Simulation summary

Task: estimate the RS-DDH result for delafossite InCuO2 [R-3m].
Answer: calculated bandgap energy 2.0 eV

Task: estimate the r2SCAN meta-GGA result for orthorhombic Ca2ZrO4 [Pbam, orthorhombic].
Answer: lowest ω_opt(Γ) (< 0 if imaginary) 102.5 cm-1, ε∞ (isotropic average) 3.829 and n_avg (long-wavelength limit, mean over directions) 1.957

Task: estimate the r2SCAN meta-GGA result for tetragonal MgAg2SnSe4 [P-42m, tetragonal] (-1.5% axial strain in the [001] direction).
Answer: lowest ω_opt(Γ) (< 0 if imaginary) 11.00 cm-1

Q: What does HISS give for Tl4Bi [P-3m1] (remark: without LO-TO splitting)?
A: The ω_max(Γ) is 78 cm-1.

Task: estimate the PET-MAD-S 1.6 (machine-learned potential) result for cubic Ra2HgSeO6 [Fm-3m, cubic].
Answer: cell volume per atom 15 Å^3/atom

Task: estimate the r2SCAN meta-GGA result for orthorhombic WPt2 [Immm, orthorhombic] ((001) in-plane biaxial strain of +3%).
Answer: lowest ω_opt(Γ) (< 0 if imaginary) 91.16 cm-1

Task: estimate the HSE06+D3 result for monoclinic TeSe2 [C2, monoclinic] (-2% axial strain in the [010] direction).
Answer: calculated bandgap energy 1.6 eV

Task: estimate the AM05 result for La3Y3Au4Zn2 [I4/mmm].
Answer: formation energy -0.6 eV atom⁻¹

Task: estimate the HISS result for tetragonal SrMgAu2Sn [I-4m2, tetragonal].
Answer: cell volume per atom 24 Å^3/atom

Task: estimate the SevenNet-l3i5 (machine-learned potential) result for orthorhombic AsPO4 [Cmcm, orthorhombic] (remark: without LO-TO splitting).
Answer: ω_max(Γ) 996 cm-1

Task: estimate the GGA-PBEsol result for tetragonal InAl3P2Sb2 [P-4m2, tetragonal].
Answer: polycrystalline shear wave velocity 2.850 km s⁻¹ and elastic-constant Debye temperature TD 320.0 K

Q: What does SevenNet-l3i5 (machine-learned potential) give for CsRbTeF6 [P3] (-1% biaxial strain in the (0001) plane)?
A: The strain energy is 0.434 meV/atom and the average in-plane stress (tensile positive) is -0.344 GPa.

Q: What does GFN1-xTB (tight binding) give for trigonal SnSiGe2 [P3m1, trigonal] ((0001) in-plane biaxial strain of +3%)?
A: The cell volume per atom is 27 Å^3/atom.

Q: What does optPBE-vdW give for TiTa3C2P2 [P3m1]?
A: The formation energy is -0.9 eV atom⁻¹.

Task: estimate the r2SCAN meta-GGA result for B27 titanium monosilicide ((001) in-plane biaxial strain of +0.5%).
Answer: cell parameter a 6.536 Å, b 3.653 Å, c-axis length 4.975 Å, ρ 4.247 g/cm3, mean nearest-neighbor separation 2.479 Å and shortest Si nearest-neighbour distance 2.397 Å
Experimentally, TiSi (Pnma) has a = 6.55, b = 3.64, c = 4.99 Å (published cell of synthetic TiSi, on the paper's own axes). Experimentally, unstrained TiSi (Pnma) has a density of 4.21 g/cm³ (X-ray).

Q: What does GGA-PBEsol give for monoclinic LaBiO4 [C2/c, monoclinic]?
A: The calculated Eg^dir is 1.012 eV.

Q: What does MACE-MPA-0 (machine-learned potential) give for Sc2HfRu2 [P-3m1]?
A: The lowest ω_opt(Γ) (< 0 if imaginary) is 112.7 cm-1.

Task: estimate the GGA-PBEsol result for YAg4Ga [F-43m].
Answer: formation energy -0.2 eV atom⁻¹

Q: What does HSE06 hybrid DFT give for tetragonal WCu2In [P4/mmm, tetragonal]?
A: The B0 is 154 GPa.

Task: estimate the WC result for tetragonal CuInSn [P4_2/mmc, tetragonal].
Answer: calculated bandgap energy 0.0 eV

Task: estimate the AM05 result for tetragonal TiNbAs [P4/nmm, tetragonal].
Answer: DOS within ~0.2 eV of EF 0.684 states/eV per atom

Task: estimate the GGA-PBEsol result for MoSi2-type Ti2Pd [I4/mmm, tetragonal].
Answer: DOS within ~0.2 eV of EF 0.620 states/eV per atom, average band velocity magnitude at EF 4.230 10⁵ m/s, unscreened plasma energy averaged over polarisation directions 4.522 eV, intraband plasma frequency ωp (E ∥ ab) 4.756 eV, unscreened plasma frequency along c 4.013 eV and ρ0λ averaged over transport directions 11.18 10⁻¹⁶ Ω m²

Q: What does HSE12s give for Na2PdC2 [P-3m1] (-1.2% uniaxial strain along [0001])?
A: The calculated Eg^dir is 1.758 eV.
In the lab, unstrained Na2PdC2 (P-3m1) shows a smallest direct gap of 2.09 eV (powder, diffuse reflectance).

Task: estimate the r2SCAN meta-GGA result for cubic MgLu3N [Pm-3m, cubic].
Answer: VRH Poisson's ratio 0.239, longitudinal sound velocity vl (polycrystalline) 4.274 km s⁻¹, polycrystalline shear wave velocity 2.502 km s⁻¹ and elastic-constant Debye temperature TD 298.2 K